DFT-LDA gives cubic Y3InN4 in Pm-3m an E_f of -1.5 eV atom⁻¹.
PET-OMat-S (machine-learned potential) predicts that cubic ScNi2 in Fd-3m has a shear modulus (VRH average) of 64.89 GPa, an E_VRH of 169.1 GPa, an elastic modulus C11 of 207.9 GPa, an elastic modulus C12 of 110.6 GPa, an elastic modulus C44 of 78.71 GPa and a ν_VRH of 0.303.
TPSS gives MnCoOS in Cm (+2% uniaxial strain along [010]) a computed energy gap of 0.0 eV.
DFT (PBE) gives hexagonal MnSb (magnetic moments reversed on every other (0001) plane) a cell length a of 4.039 angstrom, a D_calc of 7.337 g/cc and an average nearest-neighbor distance ⟨dNN⟩ of 2.728 angstrom. Experimentally, MnSb (NiAs type, P63/mmc) has a = 4.12, c = 5.784 Å. Experimentally, MnSb (P63/mmc) has a density of 6.9 g/cm³.
PBE+D3(BJ) predicts that trigonal InAlAsSb in P3m1 has a shear modulus (VRH average) of 26.59 GPa, an E_VRH of 68.42 GPa, an elastic modulus C11 of 92.51 GPa, an elastic modulus C12 of 38.72 GPa, an elastic modulus C13 of 26.76 GPa and an elastic modulus C33 of 111.8 GPa.
PBE+D3(BJ) gives rhombohedral KRbSn2O3 in R-3m a mean atomic volume of 23 A^3/atom.
rigid-ion Morse (force field) gives akimotoite (MgSiO3) in R-3 (-1% [0001] uniaxial strain) a mean atomic volume of 9 A^3/atom. In the lab, unstrained MgSiO3 (R-3) shows a volume of 8.75 Å³/atom (diffraction).
DFT (PBEsol) predicts that orthorhombic GaIn2As3 in Cmcm (under 1 GPa) has a mean atomic volume of 25 A^3/atom.
PET-OMat-S (machine-learned potential) predicts that Ga4PAs2Sb in Cm has a mean atomic volume of 25 A^3/atom.
DFT (PBE) predicts that cubic Na2YAuCl6 in Fm-3m (under 6 GPa) has a computed direct gap Eg,dir of 2.349 eV.
DFT (PBE) predicts that orthorhombic Lu2Fe4SnSi3 in Pma2 has an E_f of -0.5 eV atom⁻¹.
PBEsol+D3(BJ) gives rhombohedral Ga2SeS in R3m (remark: without LO-TO splitting) a highest optical phonon frequency at Γ of 343 cm^-1. In experiments on GaSe0.5S0.5 (alloy, layered hexagonal, P63/mmc), the highest zone-centre phonon is 340 cm⁻¹ (Raman spectroscopy).
DFT (PBEsol) gives orthorhombic Zr2VRu3Si3 in Amm2 (-4.5% [100] uniaxial strain) (remark: doubtful) a largest local magnetic moment (spin contribution) of 0.304 μ_B.
DFT (PBEsol) predicts that tetragonal TiO2 in I4_1/amd (keeping the HfO2 lattice) has a lowest q = 0 optical phonon frequency ν_opt (minus sign if imaginary) of -279.8 cm^-1, a ⟨ε∞⟩ of 7.128, a directionally averaged long-wavelength refractive index of 2.670 and a birefringence (ne − no) of -0.028. In the lab, unstrained TiO2 (anatase, I41/amd) shows a refractive index of 2.5 (visible light, approximate average value). In the lab, unstrained TiO2 (phase not stated) shows a size of the birefringence of 0.287 (single crystal). In the lab, unstrained TiO2 (rutile, P42/mnm) shows an electronic permittivity of 7.37 (weighted mean over directions).
r²SCAN+D3(BJ) predicts that monoclinic Bi4SeTe5 in Cm (under 4 GPa) has a cell length a of 15.16 angstrom, a b-axis length of 4.187 angstrom, a unit-cell parameter c of 9.462 angstrom, a D_calc of 8.599 g/cc, an average nearest-neighbor distance ⟨dNN⟩ of 2.904 angstrom and an average distance from the Bi site to its 5 nearest neighbors of 3.041 angstrom.
DFT (PBEsol) predicts that BaTi2SnO6 in P4/mmm (on the lattice of SrTi2SnO6) has a computed direct gap Eg,dir of 1.432 eV.